LaYNi8Ge2 [Immm]; HSE; calculated band gap 0.0 eV
wurtzite ZnTe; evGW0@r2SCAN; calculated band gap 2.6 eV [lab value: ZnTe (P63mc): band gap 2.3 eV (nanostructure, micro-photoluminescence of single nanowires at room temperature)]
MoRu3Si4 [R3]; HSE; elastic constant C33 471.4 GPa; elastic constant C44 66.73 GPa; Poisson's ratio (Hill average) 0.317; longitudinal speed of sound in a polycrystal 6.753 km/s; transverse speed of sound in a polycrystal 3.499 km/s; elastic Debye temperature 494.3 K
PbZrO3 [Imma]; HSE; volume 14 Å³ per atom [lab value: PbZrO3 (Pbam): volume 14.27 Å³/atom (100 K, diffraction)]
Ti4TaAg3Al2 [P4mm]; HSE; calculated band gap 0.0 eV
beta-MoGe2 [I4/mmm]; HSE12; calculated band gap 0.0 eV [lab value: MoGe2 (phase not stated): band gap 0 eV (metallic, no gap)]
Hf3Sb [Pm-3m]; DFT-LDA; density of states within about 0.2 eV of the Fermi level 1.092 states/eV per atom; mean Fermi velocity 3.520 10⁵ m/s
Au3Ag2 [C2/m], -1.2% isotropic strain within the (001) plane; SevenNet-l3i5 (machine-learned potential) (remark: without LO-TO splitting); top optical phonon 143 cm⁻¹
NaCdBi [F-43m]; PET-MAD-S 1.6 (machine-learned potential); longitudinal speed of sound in a polycrystal 2.944 km/s; transverse speed of sound in a polycrystal 1.627 km/s; elastic Debye temperature 174.2 K
Ta2O5 [C2/m], P = 3 GPa; PET-OMAD-S (machine-learned potential); volume 13 Å³ per atom [lab value: Ta2O5 (Pmmm) at ambient pressure: volume 12.73 Å³/atom (diffraction)]
BaSrPdGa [R3m], P = 6 GPa; r2SCAN+rVV10; density of states within about 0.2 eV of the Fermi level 0.691 states/eV per atom; mean Fermi velocity 3.529 10⁵ m/s
Mg2CdZnO4 [Pmmm]; GW (G₀W₀@r2SCAN); calculated smallest direct gap 2.879 eV
Sb5AlN3P3 [P3m1]; TM; volume 23 Å³ per atom
Ta5Mo [C2/m], with the lattice vectors of V5Mo; PET-OMat-S (machine-learned potential); lowest optical phonon at the zone centre (negative if imaginary) 136.0 cm⁻¹
CaLa2SnO [P4/mmm]; HSEsol+SOC; density of states within about 0.2 eV of the Fermi level 0.678 states/eV per atom
Mn2FeZn [P4/mmm]; r²SCAN (remark: doubtful: the cell isn't fully relaxed); calculated band gap 0.0 eV
GeNi3Si2 [P4mm]; GGA-PBEsol (remark: without LO-TO splitting); top optical phonon 401 cm⁻¹
Mg4ZnCd3Al4 [P-43m]; HSE; density of states within about 0.4 eV of the Fermi level 0.325 states/eV per atom
In2GaAlSb3As [P1]; HSE; volume 30 Å³ per atom
Sr2CdSb2 [Cmc21]; HSE; energy of formation -1.0 eV per atom
CdZn2STe2 [I-4m2], -1.5% [001] uniaxial strain; Stillinger-Weber (force field) (remark: without LO-TO splitting); top optical phonon 403 cm⁻¹
MoPt2-type WPt2; EAM (force field) (remark: without LO-TO splitting); top optical phonon 135 cm⁻¹
Li2TlAsI6 [R-3], +1% [0001] uniaxial strain; r²SCAN; energy relative to the unstrained cell 0.143 meV/atom; uniaxial stress, positive in tension 0.120 GPa
Ir3PtCu4 [P4/mmm], on the lattice of Ir3PtAl4; MS1; density of states within about 0.2 eV of the Fermi level 1.607 states/eV per atom
PbSe2 [I4/mcm]; r²SCAN; lattice constant a 6.477 Å; lattice constant c 7.804 Å; density 7.408 g/cm³; mean distance to the nearest neighbour 2.653 Å; shortest distance from Pb to its first shell of neighbours 3.204 Å; longest distance from Pb to its first shell of neighbours 3.204 Å [lab value: a = 6.427, c = 7.703 Å (powder X-ray diffraction)]
LaAlS2 [P21/m]; vdW-DF-C09 (remark: doubtful: it includes the strain energy of another functional's geometry); energy of formation -1.7 eV per atom
Ti2MoAlC2 [P3m1]; DFT-LDA (remark: doubtful: it includes the strain energy of another functional's geometry); energy of formation -0.7 eV per atom
Mn [R-3m], +2% equibiaxial strain in (0001), other strain components zero; HSE; density of states within about 0.2 eV of the Fermi level 0.755 states/eV per atom; mean Fermi velocity 3.660 10⁵ m/s; energy relative to the unstrained cell 19.24 meV/atom; mean in-plane stress, positive in tension 14.24 GPa
ZnIn2SiO6 [R-3]; HSE; calculated band gap 3.5 eV
Ag2HgGeS4 [I-42m], -2% isotropic strain within the (001) plane; GGA-PBEsol; volume 22 Å³ per atom
PdAgO2 [P2/m]; PET-OMAD-S (machine-learned potential); volume 13 Å³ per atom
HfV2PtS8 [C2/m]; r²SCAN; volume 20 Å³ per atom